G0W0 with spin-orbit coupling gives ZnBeO$_{2}$ in #33 a calculated band gap of 5.74 eV.
HSE06 predicts that Ca$_{5}$In$_{2}$Sb$_{6}$ in #55 has a calculated band gap of 0.63 eV. In the lab, Ca5In2Sb6 (Pbam) shows an optical gap of 0.64 eV (Ca5Ga2As6 type, optical absorption).
HSE06 gives lithium oxide in #225 a calculated band gap of 6.64 eV. In the lab, it shows a band gap of 8.0 eV.
DD-RSH-CAM with spin-orbit coupling predicts that Y3BiS6 in P21/m has a calculated band gap of 2.36 eV.